According to DFT (PBEsol), a germanium atom occupying an antimony lattice site in SrHfSb2 in R-3m (1 in 14) has a DOS near EF (about ±0.4 eV) of 0.272 states/eV per atom.
According to PBEsol+SOC, fcc Ir in Fm-3m has a DOS near EF (about ±0.2 eV) of 0.959 states/eV per atom and an avg. Fermi velocity vF of 7.128 10⁵ m/s.
According to r2SCAN meta-GGA, a neutral Cd vacancy in MgCdTe2 in P3m1 (36-atom cell) (remark: doubtful: the moment doesn't fit the electron count, so bands are partly filled on this k-mesh) has a total spin moment ms of the cell of 1.63 Bohr magnetons and a maximum local spin moment of 0.181 Bohr magnetons.
According to r2SCAN+rVV10, a nanosheet of rhombohedral MoS2 (3 layers) (remark: doubtful) has a VBM depth below vacuum of 5.45 eV. In experiments on MoS2 (2H monolayer, P63/mmc), the ionisation energy is 6.02 eV (monolayer, UPS).